Within HSE, a NaCl-type MgSe(110) slab (5.8 Å thick) is found to have a calculated Eg^dir of 0.922 eV. As measured, bulk MgSe (zincblende, F-43m) has a band gap of 4.0 eV.

Within GGA-PBE, HfZrO4 (P21/m) is found to have a calculated Eg^dir of 4.482 eV.

Within PBE+D3(BJ), MgZnO2 (R-3m) is found to have a calculated Eg^dir of 2.932 eV. When MgZnO2 (alloy, P63mc) is measured, the band gap is 4.5 eV (film).

The (001) surface of Sc2GaN3 (I4/mmm) (13.2 Å film) was studied in GGA-PBEsol, where its calculated Eg^dir equals 0.209 eV.